Computed values

Compound	Symmetry	System	Method	Remark	Result	observed
Lu<sub>6</sub>P<sub>2</sub>SbAs<sub>3</sub>	Cm	-	DFT-PBEsol	-	atomic volume 22.3 A^3/atom	-
CH<sub>8</sub>AsN<sub>3</sub>O<sub>4</sub>	P2<sub>1</sub>/c	-	rVV10	-	atomic volume 9.4 A^3/atom	volume = 9.58 Å³/atom (295 K, diffraction)
TiRh	P4/mmm	-1.5% uniaxial strain along [001]	DFT-HSE06	doubtful: the average over energy may be far from the value at the Fermi level itself, and can even change the other way	DOS within ~0.2 eV of E<sub>F</sub> 0.763 states/eV per atom	-
Ta2AlC MAX phase	P63/mmc	at 10 GPa	r²SCAN+SOC	-	atomic volume 13.6 A^3/atom	-